Simulation summary

Task: estimate the HSE06 result for KInC2O6 (space group R-3) (+1.6% biaxial strain in the (0001) plane).
Answer: V/N 13 Å3/atom

Q: What does rVV10 give for V2ZrS2Se4 (space group C2/m)?
A: The V/N is 22 Å3/atom.

Q: What does r2SCAN give for CaCu4In (space group F-43m)?
A: The V/N is 15 Å3/atom.

Q: What does PBEsol give for Mg2BaSb2 (space group P-3m1)?
A: The V/N is 32 Å3/atom.
In the lab, Mg2BaSb2 (P-3m1) shows a volume of 31.92 Å³/atom (diffraction).

Task: estimate the r2SCAN+D3(BJ) result for BiAgOSe (space group P4/nmm).
Answer: V/N 19 Å3/atom

Q: What does GFN1-xTB (tight binding) give for PtRh7 (space group Fm-3m)?
A: The V/N is 15 Å3/atom.

Task: estimate the MACE-MPA-0 (machine-learned potential) result for kesterite ZnCu2GeTe4.
Answer: V/N 28 Å3/atom

Q: What does revTPSS give for Zr2Se (space group P63/mmc)?
A: The V/N is 21 Å3/atom.
As measured, Zr2Se (Pnnm) has a volume of 19.91 Å³/atom (diffraction).

Q: What does TM give for InZrHf2 (space group P4/mmm)?
A: The V/N is 22 Å3/atom.

Q: What does MS-B86bl give for Mg3BeTe4 (space group I-42m)?
A: The V/N is 31 Å3/atom.

Task: estimate the r2SCAN result for SnLiAs (space group R-3m) (-1% biaxial strain parallel to (10-10)).
Answer: V/N 22 Å3/atom

Task: estimate the r2SCAN+SOC result for TiPdAl (space group P63/mmc) (+1% biaxial strain in the (0001) plane).
Answer: V/N 15 Å3/atom

Task: estimate the mBEEF result for Co5Mo (space group P-62m) (remark: doubtful).
Answer: V/N 11 Å3/atom

Q: What does PBEsol give for In4AgNi (space group P4/mmm)?
A: The V/N is 21 Å3/atom.

Q: What does PET-MAD-S 1.6 (machine-learned potential) give for ordered NaIn0.5Ga0.5S2 (space group I-42m)?
A: The V/N is 25 Å3/atom.

Task: estimate the PBEsol result for ordered Zr0.5Ti0.5TaB2 (space group Pmm2).
Answer: V/N 11 Å3/atom

Task: estimate the r2SCAN result for GaPtNiLa (space group R3m).
Answer: V/N 20 Å3/atom

Task: estimate the r2SCAN result for Cs2GeF2Cl4 (space group I4/mmm).
Answer: V/N 28 Å3/atom

Task: estimate the TM result for Zr3CN2 (space group P-62m).
Answer: V/N 13 Å3/atom

Q: What does MS-PBEl give for alpha-tungsten trioxide (space group P4/nmm) (-1.2% biaxial strain parallel to (100))?
A: The V/N is 14 Å3/atom.
In experiments on unstrained WO3 (P4/nmm), the volume is 13.83 Å³/atom (diffraction).

Task: estimate the PET-OMAD-S+D3(BJ) (machine-learned potential) result for CdI2-type silicon disulfide.
Answer: V/N 17 Å3/atom
In experiments on SiS2 (I-42d), the volume is 21.34 Å³/atom (diffraction).

Q: What does PBEsol give for BiIrLaO6 (space group P312)?
A: The V/N is 15 Å3/atom.

Q: What does HISS give for CuNiZrSi2 (space group I-4m2)?
A: The V/N is 14 Å3/atom.

Q: What does HSE06 give for AlMoTi2 (space group P4/mmm)?
A: The V/N is 16 Å3/atom.